CuFeTeSe (Pmm2) was studied in r2SCAN meta-GGA, where its density equals 5.75 g/cm³, its energy above competing phases equals 65 meV/atom and its cohesive energy equals 3.55 eV/atom.

The (10-12) face of ordered Ba0.5Sr0.5VO3 (No. 194) was studied in r2SCAN meta-GGA (remark: perhaps lowered by a distortion), where its surface energy equals 0.85 J/m².

Within r2SCAN meta-GGA, the (100) face of Li2In3Sn3 (No. 44) is found to have a work function of 4.37 eV.

Within r2SCAN meta-GGA, Os4Ga12Al (No. 12) is found to have a formation energy of -0.17 eV per atom.

Within r2SCAN meta-GGA, MgZrN2 (No. 141) is found to have a shear modulus of 143 GPa and a Young's modulus of 345 GPa.

Na4Li8Sn3P (No. 221) was studied in r2SCAN meta-GGA, where its shear modulus equals 18 GPa and its Young's modulus equals 45 GPa.

Within r2SCAN+rVV10, the (10-12) face of HoMg2S3 (No. 164) is found to have a work function of 2.41 eV.

Within r2SCAN meta-GGA, Li3Y3W2O12 (Ia-3d) is found to have a formation energy of -3.00 eV per atom.

Within r2SCAN meta-GGA, BeAlBS4 (I-4) (remark: without LO-TO splitting) is found to have a highest zone-center phonon frequency of 657 cm⁻¹.

Within r2SCAN meta-GGA, the (01-15) face of Ti4SiC3 (No. 166) is found to have a surface energy of 2.05 J/m².

Th3Si2Se (No. 71) was studied in r2SCAN meta-GGA, where its theoretical band gap equals 0.00 eV.

Within a photodiode's simulation (drift-diffusion, with G0W0's gap and AMSET on r2SCAN's bands), CaBiO3 (No. 146) (wavelength: 430, thickness: 400, diameter: 20, bias: 0.8, gap: G0W0, bands: semilocal) is found to have a photodiode bandwidth of 13.98 GHz, a quantum efficiency at 430 nm of 100 %, a bandwidth-efficiency product of 13.98 GHz and a saturation current density of 3240.8 A/cm².

Measurements on InS (Pnnm) find a smallest direct gap of 2.58 eV (orthorhombic, single crystal, 10 K, optical absorption). Within HSE06 hybrid DFT, orthorhombic indium(II) sulfide (No. 58) is found to have a theoretical least direct gap of 2.44 eV.

lead(II) telluride (PbTe) (No. 194) (temperature: 300, bands: hse06, carriers: holes, doping: 19) was studied in AMSET without the carriers' screening of phonons (r2SCAN's bands fitted to HSE06's, with spin-orbit coupling), where its Seebeck coefficient with 10¹⁹ holes per cm³ at 300 K by AMSET equals 40 μV/K, its peak power factor with holes at 300 K by AMSET equals 2.2 μW/(cm K²), its peak power factor with holes at 300 K by AMSET along the best axis equals 3.9 μW/(cm K²), its ratio of the best axis's peak power factor with holes at 300 K by AMSET to the worst axis's at that doping equals 7.4 and its peak figure of merit with holes at 300 K for an assumed lattice equals 0.06.

Within r2SCAN with the coupling to phonons, YZr2N3 (No. 139) (spin-orbit: if heavy) is found to have a Sommerfeld coefficient γ in r2SCAN, with any correction for spin-orbit coupling of 6.79 mJ/(mol K²).

Within r2SCAN meta-GGA, Zr6NbN7 (No. 148) is found to have a logarithmic mean energy of the phonons that couple in r2SCAN of 23.3 meV, a London penetration depth without defects in r2SCAN of 44 nm, a coherence length without defects in r2SCAN of 30 nm, a spread of the superconducting gap over the Fermi surface in r2SCAN of 34 % and a product of λ and the phonons' mean square energy in r2SCAN of 1169 meV².

Within DFT (PBEsol), TaWCr (No. 74) is found to have a bulk modulus of 266 GPa.

Within r2SCAN+rVV10, TiNb2 (No. 164) is found to have a bulk modulus of 146 GPa.

copper(I) aluminate (CuAlO2) (No. 33) was studied in r2SCAN meta-GGA, where its shear modulus equals 44 GPa and its Young's modulus equals 117 GPa.

Ti4SiP3 (No. 187) was studied in DFT (PBEsol), where its theoretical band gap equals 0.00 eV.

When NaVO3 (β, metamunirite, Pnma) is measured, the density is 2.92 g/cm³ (calculated from unit cell, X-ray). Within r2SCAN+rVV10, sodium trioxovanadate(V) (NaVO3) (No. 148) is found to have a density of 3.63 g/cm³, an energy above competing phases of 29 meV/atom and a cohesive energy of 5.41 eV/atom.

NaTa2CN2 (No. 164) was studied in r2SCAN meta-GGA, where its bulk modulus equals 188 GPa.

Within r2SCAN meta-GGA, the (21-1) surface of Na4GaAlTa2O10 (Cc) is found to have a surface energy of 1.18 J/m².

In the lab, TeSeO4 (P1) shows a volume of 15.14 Å³/atom (diffraction). TeSeO4 (No. 55) was studied in HSE06+D3, where its volume equals 14.7 Å³ per atom.